Calculated properties

vdW-DF-cx gives orthorhombic ordered Hf₀.₂Zr₀.₈N in Immm, #71 a density of states within about 0.2 eV of the Fermi level of 0.313 states/eV per atom.
r2SCAN gives fcc cadmium metal a density of states within about 0.2 eV of the Fermi level of 0.350 states/eV per atom.
revTPSS predicts that TiTa2NbC4 in C2/m (+2% uniaxial strain along [100]) has a density of states within about 0.2 eV of the Fermi level of 0.323 states/eV per atom.
LDA predicts that monoclinic TiSnS₂Se₂ in Pm, #6 has a density of states within about 0.2 eV of the Fermi level of 0.244 states/eV per atom.
PBE gives tetragonal V₂RuFe in P4/mmm, #123 (-0.8% biaxial strain parallel to (100)) a density of states within about 0.2 eV of the Fermi level of 1.195 states/eV per atom, a spin polarisation near the Fermi level of 43.22 % and a largest spin moment on one atom of 1.337 μB.
RPBE gives hexagonal ordered Ta₀.₅Nb₀.₅N in P-6m2, #187 a density of states within about 0.2 eV of the Fermi level of 0.070 states/eV per atom.
LDA (VWN) predicts that moncheite (platinum ditelluride) has a density of states within about 0.2 eV of the Fermi level of 0.422 states/eV per atom and a mean Fermi velocity of 5.934 10⁵ m/s.
PBEsol gives monoclinic FeMoSi₂ in P2₁, #4 (+2% biaxial strain parallel to (001)) a density of states within about 0.2 eV of the Fermi level of 0.790 states/eV per atom, a spin polarisation near the Fermi level of 5.41 %, a largest spin moment on one atom of 0.389 μB, an energy relative to the unstrained cell of 9.905 meV/atom and a mean in-plane stress, positive in tension of 6.375 GPa.
When unstrained FeTiO3 (ilmenite, R-3) is measured, the ordered moment is 4 μB (for Fe). PBE predicts that rhombohedral ferrous titanate in R-3, #148 (using the FeNiO₃ cell parameters) has a density of states within about 0.2 eV of the Fermi level of 0.315 states/eV per atom, a spin polarisation near the Fermi level of -99.99 % and a largest spin moment on one atom of 3.438 μB.
PBE gives cubic PbCNi₃ in Pm-3m, #221 a density of states within about 0.2 eV of the Fermi level of 0.763 states/eV per atom, a shear modulus (Hill average) of 39.38 GPa, a Young's modulus (Hill average) of 109.2 GPa, an elastic constant C11 of 246.8 GPa, an elastic constant C12 of 118.2 GPa and an elastic constant C44 of 28.03 GPa.
rSCAN predicts that monoclinic PtCo₃Ge₂Si₂ in Pm, #6 (at p = 3 GPa) (remark: doubtful: the average over energy may be far from the value at the Fermi level itself, and can even change the other way) has a density of states within about 0.2 eV of the Fermi level of 0.345 states/eV per atom.
PBEsol predicts that trigonal titanium(IV) sulfide in P-3m1, #164 has a density of states within about 0.2 eV of the Fermi level of 0.195 states/eV per atom and a mean Fermi velocity of 3.495 10⁵ m/s.
LDA predicts that trigonal SnMoS₂Se₂ in P3m1, #156 has a density of states within about 0.2 eV of the Fermi level of 0.270 states/eV per atom.
PBE predicts that orthorhombic ZrNbAg₂ in Amm2, #38 (using the ZrNbCu₂ cell parameters) has a density of states within about 0.2 eV of the Fermi level of 0.959 states/eV per atom and a mean Fermi velocity of 2.221 10⁵ m/s.
LDA (VWN) predicts that orthorhombic W₃Nb₃PtAg in Pmmm, #47 has a density of states within about 0.2 eV of the Fermi level of 1.000 states/eV per atom.
Experimentally, unstrained MnO2 (rutile, P42/mnm) has an ordered moment of 2.34 μB (for Mn, neutron scattering). PBE gives β-MnO2 in P42/mnm (-1.5% biaxial strain in the (100) plane, other dimensions held) a density of states within about 0.2 eV of the Fermi level of 0.189 states/eV per atom, a largest spin moment on one atom of 2.461 μB, an energy relative to the unstrained cell of 6.945 meV/atom and a mean in-plane stress, positive in tension of -7.469 GPa.
LDA gives NiCo2Si2 in P3m1 (on the lattice of NiCo2Ge2) a density of states within about 0.2 eV of the Fermi level of 0.805 states/eV per atom.
LDA gives a sheet of SnSeTe a density of states within about 0.2 eV of the Fermi level of 0.217 states/eV per atom.
AM05 predicts that trigonal HfMoN₂ in P-3m1, #164 has a density of states within about 0.2 eV of the Fermi level of 0.318 states/eV per atom.
r2SCAN gives cubic Ti₃InC in Pm-3m, #221 (using the Sc₃InC cell parameters) a density of states within about 0.2 eV of the Fermi level of 0.823 states/eV per atom.
LDA gives trigonal VWN₂ in P-3m1, #164 a density of states within about 0.2 eV of the Fermi level of 0.486 states/eV per atom, a mean Fermi velocity of 5.047 10⁵ m/s, a shear modulus (Hill average) of 252.3 GPa, a Young's modulus (Hill average) of 625.6 GPa, an elastic constant C11 of 652.5 GPa and an elastic constant C12 of 267.2 GPa.
vdW-DF-C09 predicts that cubic Li₂Sn in Fm-3m, #225 has a density of states within about 0.2 eV of the Fermi level of 0.647 states/eV per atom, a mean Fermi velocity of 6.549 10⁵ m/s, a Drude plasma energy (mean over directions) of 5.730 eV and a resistivity times mean free path, ρλ (mean over directions) of 10.41 10⁻¹⁶ Ω m².
PBE predicts that tetragonal Pb₂HfNbO₆ in P4/mmm, #123 has a density of states within about 0.2 eV of the Fermi level of 0.339 states/eV per atom.
Measurements on MnZn3 (α) find an ordered moment of 2.5 μB (for Mn, neutron diffraction). LDA predicts that MnZn3 in Pm-3m (remark: not the ground state) has a density of states within about 0.2 eV of the Fermi level of 0.479 states/eV per atom, a mean Fermi velocity of 3.990 10⁵ m/s, a spin polarisation near the Fermi level of 13.88 % and a largest spin moment on one atom of 1.829 μB.
PBE predicts that orthorhombic Cu₃NbS₂Te₂ in Cmm2, #35 (remark: doubtful) has a density of states within about 0.2 eV of the Fermi level of 0.128 states/eV per atom.
r2SCAN+rVV10 gives trigonal PtTa₄C₄Sn in P3m1, #156 a density of states within about 0.2 eV of the Fermi level of 0.554 states/eV per atom.
LDA predicts that B11 ZrAg in P4/nmm (-0.5% biaxial strain in the (100) plane) has a density of states within about 0.2 eV of the Fermi level of 0.554 states/eV per atom, a mean Fermi velocity of 5.024 10⁵ m/s, an energy relative to the unstrained cell of 0.428 meV/atom and a mean in-plane stress, positive in tension of -0.739 GPa.
LDA predicts that trigonal Ge₂SbScO₅ in P3m1, #156 has a density of states within about 0.2 eV of the Fermi level of 0.239 states/eV per atom.
PBEsol gives C15 YIr₂ (-0.5% biaxial strain parallel to (001)) a density of states within about 0.2 eV of the Fermi level of 0.589 states/eV per atom, an energy relative to the unstrained cell of 0.912 meV/atom and a mean in-plane stress, positive in tension of -1.602 GPa.
PBEsol gives NaLiMo2O4 in C2/m (+1.6% biaxial strain in the (100) plane, other dimensions held) (remark: doubtful) a density of states within about 0.2 eV of the Fermi level of 0.121 states/eV per atom.
LDA predicts that Ni2B in I4/mcm has a density of states within about 0.2 eV of the Fermi level of 0.588 states/eV per atom.
vdW-DF-cx predicts that hexagonal LiMnNBr in P-6m2, #187 (at p = 4 GPa) has a density of states within about 0.2 eV of the Fermi level of 0.474 states/eV per atom, a spin polarisation near the Fermi level of 9.74 % and a largest spin moment on one atom of 3.743 μB.